SeBr2Cl2 (I-42m) | HSE06 | calculated bandgap 3.23 eV
LiOs$_{2}$Be$_{7}$Si$_{2}$ (P3m1, no. 156) | r2SCAN | calculated bandgap 0.00 eV
SrPd$_{9}$Sb$_{2}$P$_{3}$ (P$\bar{6}$2m, no. 189) | r2SCAN | calculated bandgap 0.00 eV
LiSrAlSb$_{2}$ (I$\bar{4}$m2, no. 119) | HSE06 | calculated bandgap 0.79 eV
matlockite-type PbBrF | G0W0 with spin-orbit coupling | calculated bandgap 4.00 eV
HgScSBr (Pmmn) | r2SCAN+D4 | calculated bandgap 0.00 eV
CuI (P4/nmm, no. 129) | HSE06+D3 | calculated bandgap 2.87 eV [experiment: CuI (sphalerite, F-43m): band gap = 3.06 eV (298 K)]
Li$_{5}$SbO$_{5}$ (C2/m, no. 12) | r2SCAN+rVV10 | calculated bandgap 3.89 eV
stannite-type Cu$_{2}$CdSiTe$_{4}$ | HSE06 | calculated bandgap 1.28 eV
SbPI$_{6}$ (R3, no. 146) | DD-RSH-CAM with spin-orbit coupling | calculated bandgap 2.93 eV
Rb$_{2}$AgBi (P6$_{3}$/mmc, no. 194) | HSE06 | calculated bandgap 0.00 eV
CsWF7 (R3) | HSE06 | calculated bandgap 6.44 eV
β-Zn$_{2}$(SeO$_{3}$)Cl$_{2}$ | HSE06 | calculated bandgap 5.69 eV
LaAuO2 (P63/mmc) | r2SCAN | calculated bandgap 2.88 eV
Sn$_{2}$P$_{2}$Se$_{6}$ (R$\bar{3}$, no. 148) | HSE06 | calculated bandgap 1.47 eV [experiment: Sn2P2Se6 (Pc): band gap = 2.0 eV (77 K)]
BiCl$_{3}$ (Pnma, no. 62) | HSE06 | calculated bandgap 4.29 eV
K$_{3}$Li$_{2}$Bi$_{4}$ (I4/mmm, no. 139) | r2SCAN+rVV10 | calculated bandgap 0.00 eV
Tl$_{2}$CdO$_{2}$ (P$\bar{3}$m1, no. 164) | HSE06 | calculated bandgap 1.21 eV
orthorhombic MgSiN$_{2}$ (Pna2$_{1}$, no. 33) | HSE06 | calculated bandgap 5.58 eV [experiment: band gap = 5.6 eV (X-ray emission and absorption)]
LiGaO2 (I-42d) | HSE06 | calculated bandgap 5.08 eV [experiment: LiGaO2 (Pna21): optical gap = 5.6 eV (at an unstated temperature, on a sample made by ion exchange)]
Cs$_{2}$ThCl$_{6}$ (Fm$\bar{3}$m, no. 225) | HSE06 | calculated bandgap 6.39 eV
Ba$_{2}$TiSnO$_{6}$ (Fm$\bar{3}$m, no. 225) | HSE06 | calculated bandgap 4.58 eV
RbPS$_{3}$ (R3m, no. 160) | r2SCAN+rVV10 | calculated bandgap 1.56 eV
Li$_{3}$TbTl$_{4}$ (Im$\bar{3}$m, no. 229) | r2SCAN (remark: 4f levels left out) | calculated bandgap 0.00 eV